## Re5Ga [Cmmm], +1.5% equibiaxial strain in (100)
GGA-PBEsol results
volume: 14.7 Å³/atom

## MoP (molybdenum monophosphide) [P-6m2]
rev-vdW-DF2 results
volume: 14.4 Å³/atom
observed: volume 14.35 Å³/atom (diffraction)

## zinc blende magnesium telluride
r²SCAN results
volume: 33.7 Å³/atom
observed: MgTe (P63mc): volume 32.42 Å³/atom (diffraction)

## CuNiGe4 [R-3m]
AM05 results
volume: 16.0 Å³/atom

## WNb2Si2 [P4/mbm]
LDA results
volume: 14.8 Å³/atom

## ReB2-type RuB2 [P63/mmc], -1% uniaxial strain along [0001]
LDA results
volume: 8.6 Å³/atom
observed: unstrained RuB2 (Pmmn): volume 8.97 Å³/atom (diffraction)

## K6Au2Se3S [R3]
PET-OMAD-S (machine-learned potential) results
volume: 33.2 Å³/atom

## MgPbZnSnTe4 [P2/m]
r²SCAN results
volume: 29.2 Å³/atom

## Au2AgZn [Fm-3m], at 16 GPa
WC results
volume: 15.0 Å³/atom

## RaCd2P2 [P-3m1]
GGA-PBEsol results
volume: 25.7 Å³/atom

## Pb4SSeTe2 [R3m], at 3 gigapascals
r²SCAN results
volume: 29.6 Å³/atom

## MgAg2SnTe4 [I-42m]
GGA-PBEsol results
volume: 32.7 Å³/atom

## InAl2BN4 [P-42m]
optB88-vdW results
volume: 10.4 Å³/atom

## WCu3 [P63/mmc]
r²SCAN results
volume: 12.6 Å³/atom

## SrTiIrGa [F-43m]
r²SCAN results
volume: 18.0 Å³/atom

## SnSi4C3Ge2 [Cm]
GGA-PBEsol results
volume: 14.8 Å³/atom

## Cs3KAu2Bi2 [Pm]
LDA results
remark: doubtful: it relaxed to a cell whose proportions differ from the given one's by over 8%
volume: 37.4 Å³/atom

## CsCl-type CoHf
GGA-PBEsol results
remark: not the ground state
volume: 15.0 Å³/atom
observed: volume 15.84 Å³/atom (diffraction)

## TlPO4 [I-4]
GGA-PBEsol results
volume: 17.2 Å³/atom
observed: TlPO4 (Cmcm): volume 12.73 Å³/atom (diffraction)

## CaNb2O6 (calcium metaniobate) [C2/m], +1% equibiaxial strain in (001)
HSEsol results
volume: 13.6 Å³/atom
observed: unstrained CaNb2O6 (Pbcn): volume 12.41 Å³/atom (diffraction)

## Ga6P2As3Sb [P-4m2], +1% equibiaxial strain in (001)
r²SCAN results
volume: 23.1 Å³/atom

## SrAgIBr5 [P1]
PET-OMAD-S (machine-learned potential) results
volume: 36.5 Å³/atom

## CdMgS2 [Pmn21]
PET-OMat-S (machine-learned potential) results
volume: 24.6 Å³/atom

## NiGe2 (nickel digermanide) [Fm-3m]
GGA-PBEsol results
volume: 15.2 Å³/atom

## RbCuSe [P-6m2]
vdW-DF results
volume: 29.0 Å³/atom

## In2SnGeTe4 [P2/m]
HSE results
volume: 29.6 Å³/atom

## Co2AgGa2 [P-3m1]
HSE results
remark: doubtful
volume: 16.5 Å³/atom

## Al2Se3 [Imm2]
LDA results
volume: 23.6 Å³/atom
observed: Al2Se3 (Cc): volume 24.63 Å³/atom (diffraction)

## Zn4S3Se [I4/mmm]
HSE results
volume: 17.0 Å³/atom

## CaBi2S3O [Cm]
GGA-PBEsol results
volume: 24.2 Å³/atom

## Zr2NbTaN4 [Pmm2]
HSE results
volume: 11.1 Å³/atom

## TiCu2Al [Fm-3m]
optB88-vdW results
volume: 13.7 Å³/atom
observed: volume 13.66 Å³/atom (diffraction)